At the r2SCAN level, SnZnRu<sub>4</sub>Pa<sub>2</sub> (P4/mmm, #123) shows a ΔE<sub>f</sub> of -0.41 eV atom⁻¹.

At the r2SCAN level, alpha2-AlTi<sub>3</sub> shows a ΔE<sub>f</sub> of -0.30 eV atom⁻¹. When AlTi3 (P63/mmc) is measured, the formation enthalpy is -96 kJ/mol.

At the HSE06 level, hexagonal La<sub>2</sub>O<sub>3</sub> shows a ΔE<sub>f</sub> of -3.51 eV atom⁻¹. Experiment gives it a formation enthalpy of -428.7 kcal/mol (hexagonal, 298.15 K).

According to r2SCAN, AlBO<sub>3</sub> (P2<sub>1</sub>/c, #14) has a ΔE<sub>f</sub> of -2.92 eV atom⁻¹.

According to r2SCAN, PbAgO<sub>2</sub> (R-3m, #166) has a ΔE<sub>f</sub> of -0.66 eV atom⁻¹.

According to HSE06, Cs<sub>4</sub>B<sub>6</sub>Sb<sub>11</sub> (R3, #146) has a ΔE<sub>f</sub> of -0.22 eV atom⁻¹.

According to r2SCAN+rVV10, HgIn2Te4 (R3) has a ΔE<sub>f</sub> of -0.35 eV atom⁻¹.

At the r2SCAN level, Be<sub>31</sub>ZnO<sub>32</sub> (P-4m2, #115) shows a ΔE<sub>f</sub> of -2.91 eV atom⁻¹.